Computed values

GGA-PBE predicts that t-zirconia (at a pressure of 7.5 GPa) (remark: doubtful) has a reciprocal of the direction-averaged inverse hole effective mass of 1.546 m0.

In the lab, La2Al2O6 (R-3c) shows a formation enthalpy of -3588 kJ/mol, or -3.7185 eV/atom (298 K). SevenNet-l3i5+D3(BJ) (machine-learned potential) gives lanthanum aluminate (LaAlO3) (space group Imma, No. 74) a ΔEf of -3.43 eV atom⁻¹.

PBE+D3(BJ) predicts that Cs3La3Si2I4 (space group Cc, No. 9) has a theoretical bandgap of 0.64 eV.

GGA-PBE gives Na3As-type rubidium arsenide (space group P63/mmc, No. 194) ((0001) in-plane biaxial strain of +1%) a lowest zone-center optical phonon frequency (negative if imaginary) of 33.65 cm-1.

As measured, FeCr2S4 (Fd-3m) has an ordered moment of 3.69 μB (for Fe, 4 K, neutron powder diffraction). GGA-PBE predicts that spinel iron chromium sulfide (space group Fd-3m, No. 227) has a mean density of states in a window of roughly ±0.4 eV centred on EF of 0.461 states/eV per atom, a spin polarization ratio near the Fermi energy of 88.74 % and a maximum spin magnetic moment on a single atom of 3.040 μB.

GGA-PBEsol gives TiTaN2 (space group P-3m1, No. 164) a mean density of states in a window of roughly ±0.2 eV centred on EF of 0.549 states/eV per atom and an average vF of 3.501 10⁵ m/s.

GGA-PBEsol gives PdCo3 (space group R-3m) (-0.75% biaxial strain in the (0001) plane) a magnetic moment per atom of 1.35 Bohr magnetons per atom.

GGA-PBE predicts that Ba2ZrTiO6 (space group P4/mmm, No. 123) (under uniaxial strain of -1.2% in the [100] direction) has a theoretical min. direct gap of 2.352 eV.

DFT-LDA predicts that Li7TaO6 (space group R3) (-0.5% uniaxial strain along [0001]) has a mean atomic volume of 8.8 Å^3/atom.

GGA-PBEsol gives In3P2Sb (space group I-4m2, No. 119) a bulk modulus B0 of 57 GPa.

GGA-PBE predicts that PbSi4C5 (space group R3m, No. 160) has a mean atomic volume of 11.9 Å^3/atom.

GGA-PBE gives titanium diselenide (TiSe2) (space group P42/nmc, No. 137) (remark: doubtful) a mean density of states in a window of roughly ±0.2 eV centred on EF of 0.256 states/eV per atom.

MACE-MPA-0 (machine-learned potential) gives W7Co (space group Im-3m, No. 229) (remark: without LO-TO splitting) a top zone-centre optical mode of 184 cm-1.

MACE-MPA-0 (machine-learned potential) predicts that MnCuP (space group P-62m, No. 189) has a mean atomic volume of 12.6 Å^3/atom.

revPBE gives CoPdPt2Ge2Si2 (space group I4mm, No. 107) ((001) in-plane biaxial strain of +1%) a mean atomic volume of 15.2 Å^3/atom.

GGA-PBE gives NaCu4Se3 (space group P4/mmm, No. 123) a ΔEf of -0.29 eV atom⁻¹.

GGA-PBE predicts that MnCoNi4Al4 (space group P4mm, No. 99) ((001) in-plane biaxial strain of +1%) has a mean atomic volume of 12.2 Å^3/atom.

HSE06@PBE predicts that Ge5SiN8 (space group Pm, No. 6) ([001] axis strained by +2%, remaining dimensions unchanged) has a theoretical bandgap of 3.45 eV.

optB88-vdW predicts that V3CB2 (space group Amm2) has a ΔEf of -0.31 eV atom⁻¹.

Experiment gives unstrained CsYCdSe3 (Cmcm) a volume of 30.91 Å³/atom (153 K, diffraction). GGA-PBE gives CsYCdSe3 (space group Cmcm, No. 63) ((010) in-plane biaxial strain of -1%) a mean atomic volume of 32.4 Å^3/atom.

GGA-PBEsol predicts that Sc2InAl2N5 (space group I4/mmm, No. 139) (under uniaxial strain of +2% in the [001] direction) has a lattice parameter a of 3.099 Å, a lattice parameter c of 22.11 Å, a mass density of 5.142 g cm⁻³, a nearest-neighbor distance averaged over all atoms of 2.052 Å, a minimum first-shell distance around Al of 1.941 Å and a longest Al bond length in the first coordination shell of 2.192 Å.

GGA-PBE predicts that AlPb2NbO6 (space group Pmm2, No. 25) (at the lattice parameters of ScPb2NbO6) (remark: doubtful) has an electron effective mass m* of 1.35 m0.

GGA-PBE gives HfZrO4 (space group Pc) (-1% biaxial strain in the (010) plane) a reciprocal of the direction-averaged inverse hole effective mass of 1.904 m0.

GGA-PBE gives Mg2CdZnTe4 (space group Pm) (Pm order with 62% unlike pairs) a mean atomic volume of 33.6 Å^3/atom.

PET-OMat-S (machine-learned potential) predicts that Pb5SnSe6 (space group P2/m) (-0.8% biaxial strain in the (010) plane) has an elastic strain energy of 0.889 meV/atom and an average in-plane stress (tensile positive) of -0.625 GPa.

GGA-PBEsol predicts that NdVO3 (space group Pm-3m) has a mean density of states in a window of roughly ±0.2 eV centred on EF of 1.520 states/eV per atom, a spin polarization ratio near the Fermi energy of 73.94 % and a maximum spin magnetic moment on a single atom of 3.169 μB.

PET-MAD-S 1.6 (machine-learned potential) gives Hf4ZrN5 (space group I4/mmm, No. 139) ((001) in-plane biaxial strain of -2%) an elastic strain energy of 17.81 meV/atom and an average in-plane stress (tensile positive) of -12.79 GPa.

GGA-PBEsol predicts that TiZr3O8 (space group Pmmm) has a ΔEf of -3.30 eV atom⁻¹.

GGA-PBE predicts that Mn2FePt3 (space group Pmmm, No. 47) (remark: not the ground state; doubtful: it includes the strain energy of another functional's geometry) has a ΔEf of -0.23 eV atom⁻¹.

GGA-PBEsol gives PtNiSi2 (space group Pmn21, No. 31) (under uniaxial strain of +1.5% in the [010] direction) a mean atomic volume of 13.5 Å^3/atom.

GGA-PBE predicts that CaYGaO4 (space group I4mm, No. 107) has a ΔEf of -2.68 eV atom⁻¹.

GGA-PBE gives WSiC2 (space group P3m1) (+1.12% shear strain between [11-20] and [0001]) a mean density of states in a window of roughly ±0.4 eV centred on EF of 0.333 states/eV per atom.